Na4SiO4 (P-1): theory against experiment

Formation energy
- measured: -2100 kJ/mol, or -2.42 eV/atom (formation enthalpy, 298 K, Kubaschewski's thermochemical tables)
- measured: -503.5 kcal/mol, or -2.426 eV/atom (formation enthalpy, 298 K)
- measured: -2083 kJ/mol, or -2.3985 eV/atom (formation enthalpy, 298 K)
- measured: -490.3 kcal/mol, or -2.362 eV/atom (formation enthalpy, single crystal, 298 K)
- calculated, a learned potential, on a structure that the potential relaxed and DFT didn't, by a learned potential, on a structure that it relaxed and DFT didn't: -2.38 eV/atom

Volume
- measured: 12.71 Å³/atom (diffraction)
- calculated, a learned potential, on a structure that the potential relaxed and DFT didn't, by a learned potential, on a structure that it relaxed and DFT didn't: 12.55 Å³/atom